Simulation summary

alpha-stannous selenide; rev-vdW-DF2; frequency of the lowest Γ-point optical mode (negative values denote imaginary frequencies) 28.40 1/cm
beta-cristobalite silicon(IV) oxide [I4̄2d], under biaxial strain of +1% in the (001) plane; HSE06@PBE; calculated E_gap 7.48 eV; vs experimental value: unstrained SiO2 (phase not stated): band gap 9.0 eV (300 K)
tetragonal Ni₅Cu₃ [I4/mmm]; MACE-MPA-0 (machine-learned potential); E_form 0.04 eV atom⁻¹
Cd4SSeTe2 [P4/mmm]; r2SCAN+rVV10; calculated E_gap 0.00 eV
Li4C2PN3 [Amm2], +1.2% uniaxial strain along [001]; HSE06@PBE; calculated Eg^dir 3.023 eV
CuAu-ordered Ga₂PAs [P4̄m2], +1.6% biaxial strain parallel to (001), zero out-of-plane strain; GGA-PBE; electron effective mass m* 0.04 m_0
cubic copper dioxide [Fd3̄m], under biaxial strain of -2% in the (001) plane; GGA-PBE; V/N 11.9 A^3/atom; vs experimental value: unstrained CuO2 (Fmmm): volume 18.93 Å³/atom (diffraction)
orthorhombic GaNi₂Eu [Pnma]; PBE+U; cell length a 7.238 Å; b-axis length 6.387 Å; cell parameter along the c axis 6.181 Å
monoclinic scandium orthotantalate [Pc]; GW (G₀W₀@PBEsol); calculated Eg^dir 4.634 eV
hexagonal ReTiGe [P6̄2m], +2% uniaxial deformation along [112̄0], cell otherwise fixed; SevenNet-0 (machine-learned potential); E(ε) − E(0) 4.613 meV per atom; σ (uniaxial, tension positive) 4.647 GPa
tetragonal ZnPb₂S₂Te [I4mm], pressure: 3 GPa; GGA-PBE; cell length a 3.988 Å; cell parameter along the c axis 20.50 Å; ρ_calc 6.840 g/cm3; mean nearest-neighbor separation 2.695 Å; minimum distance from S to its nearest neighbors 2.289 Å; longest center-to-vertex distance in the S coordination polyhedron 2.960 Å
trigonal AlGaN₂ [P3m1], under biaxial strain of -2% in the (0001) plane; GW (G₀W₀@PBE); calculated Eg^dir 4.396 eV